DFT results

| compound | space group | system | method | calculated energy band gap [eV] | experiment |
|---|---|---|---|---|---|
| ordered PtI1.5BrCl0.5 | No. 1 | - | GGA-PBEsol | 0.24 | - |
| PtTe (101) surface | No. 131 | t_film = 3.4 Å | HSE | 0.00 | bulk PtTe (R-3m): band gap 0 eV (a metal, no gap) |
| ordered ZnTa1.5Nb0.5N4 | No. 166 | - | HSE | 0.64 | - |
| Bi2CaO4 | No. 166 | - | HSE | 3.21 | - |
| BiCuYb | No. 186 | - | r2SCAN+D4 | 0.00 | - |
| YWN3 | Cmcm | (001) surface, 12.0 Å film | HSE | 2.44 | - |
| NiBa2P (11-20) surface | No. 160 | t_film = 4.1 Å | r²SCAN | 0.00 | - |
| YZr4N4 | I4/m | - | HISS | 0.00 | - |